First-principles data

formula  space group  system  functional  remark  volume [Å³/atom]  lab value
Mo1 N2 Ru1  P6₃/mmc, no. 194  -  DFT (PBEsol)  -  9.7  -
CsGaS₂-mC16  -  [010] axis strained uniaxially by +0.5%  PBE+D4  -  31.5  unstrained CsGaS2 (C2/c): volume 30.83 Å³/atom (diffraction)
Bi1 Sb1 Se3  R3m, no. 160  -  MACE-MPA-0 (machine-learned potential)  doubtful: it relaxed to a cell whose proportions differ from the given one's by over 8%  26.8  -
Hf1 O4 Zr1  Pc, no. 7  -  DFT (PBE)  -  11.4  -
In2 N3 Y1  Immm, no. 71  -  PET-OMAD-S (machine-learned potential)  -  13.2  -
cubic GaAs  -  ε_biax = +1.5% in the (001) plane  DFT (PBE)  -  24.1  unstrained GaAs (F-43m): volume 22.59 Å³/atom (diffraction)
O2 Pt1 S2 Sr2  Imm2, no. 44  -  MACE-MPA-0 (machine-learned potential)  -  19.8  -
Ba2 Co1 O6 Tl2  Cm, no. 8  -  PBE+U  -  16.6  -
Ga2 O3  Ia3̄, no. 206  under 5 GPa  GFN1-xTB (tight binding)  -  10.4  Ga2 O3 (C2/m) at ambient pressure: volume 10.44 Å³/atom (273 K, diffraction)
Cl4 Zr1  P2/c, no. 13  ε_biax = +1.5% in the (010) plane  PET-OMat-S+D3(BJ) (machine-learned potential)  -  28.2  unstrained Cl4 Zr1 (P2/c): volume 27.82 Å³/atom (diffraction)
Lu2GaScO6  P-6m2  -  DFT-LDA  -  12.1  -
Se6 Si1 W6 Zn1  P6̄, no. 174  [0001] axis strained uniaxially by +2.25%  PET-MAD-S 1.6 (machine-learned potential)  -  19.2  -
La2 O7 Si2  P2₁/m, no. 11  -  r2SCAN+D3(BJ)  -  14.7  La2 O7 Si2 (P-1): volume 13.17 Å³/atom (diffraction)
In1 N4 Sc2 Y1  I4̄m2, no. 119  -  SevenNet-l3i5 (machine-learned potential)  -  12.8  -
Cu2 Ga1 In1 Se4  I4̄, no. 82  -  DFT (PBE)  -  24.1  -
Sb4 Si3  Fd3̄m, no. 227  -  MS2  -  25.4  -